DFT results

compound, symmetry, case, lab value, theory, remark, result
In₂RhLi, Fm-3m, -, -, DFT-PBEsol, doubtful: two programs disagree under PBEsol, electron-phonon resistivity at 300 K 8.4 μΩ cm
Al₃RhRu₂, Cmmm, keeping the Ru₂NiAl₃ lattice, -, DFT (LDA), -, electronic density of states near the Fermi level (within about 0.2 eV) 0.595 states/eV per atom
K2Li4PSb, Pmm2, -, -, HISS+SOC, -, calculated lowest direct band-gap energy E_dir 1.556 eV; reciprocal of the direction-averaged inverse hole effective mass 0.420 mₑ; G_H 12.85 GPa; Hill-averaged Young's modulus 31.95 GPa; Poisson's ratio (Voigt–Reuss–Hill average) 0.243; polycrystalline longitudinal sound velocity 4.162 km s⁻¹
Na4BaP2, R-3m, -, -, GW (G₀W₀@HSE06), -, calculated lowest direct band-gap energy E_dir 1.725 eV
ordered AgAlTe₀.₅Se₁.₅, C2, -, -, DFT-PBEsol, -, volume per atom 25.4 Å³/atom
Sr3ZnO4, I-42m, -, -, DFT-PBEsol, -, reciprocal of the direction-averaged inverse hole effective mass 3.898 mₑ
GaN, P42/mnm, -, "GaN (hexagonal, P63mc): band gap = 3.44 eV (298 K)", TASK, -, calculated lowest direct band-gap energy E_dir 3.042 eV
AgK₂I₂Br, Immm, -, -, PET-OMat-S (machine-learned potential), -, heat of formation -1.21 eV/atom
Rb2NaInI4, P2/m, +0.75% biaxial strain in the (100) plane, -, DFT (LDA), -, calculated band gap 2.63 eV
ordered Mg₀.₅Cd₀.₅SiAs₂, I-4, "ε_[110] = +2.4%, uniaxial", -, DFT-HSE06, -, calculated lowest direct band-gap energy E_dir 1.735 eV
In2Al3As3Sb2, R3m, -, -, PET-OMat-S (machine-learned potential), -, lowest Γ-point phonon frequency excluding acoustic modes (imaginary reported as negative) 28.76 cm-1
Mo₂TaTi, Fm-3m, -, -, DFT-PBEsol, without LO-TO splitting, ω_max(Γ) 270 cm-1
NbGe₂, Fddd, -, "NbGe2 (hexagonal, P6222): formation enthalpy = -87.1 kJ/mol (298 K, derived from disproportionation temperature and thermodynamic data)", DFT-r2SCAN, -, heat of formation -0.29 eV/atom
RbAg₃S₂, P-4m2, under 0.5 GPa pressure, RbAg3S2 (C2/m) at ambient pressure: volume = 23.08 Å³/atom (diffraction), DFT-PBEsol, -, volume per atom 22.3 Å³/atom
RhLiSe₂, R3m, -, -, DFT-PBEsol, -, compression modulus 60 GPa
ZrNbTi2N4, Pmm2, -, -, SCAN, doubtful: it includes the strain energy of another functional's geometry, heat of formation -1.68 eV/atom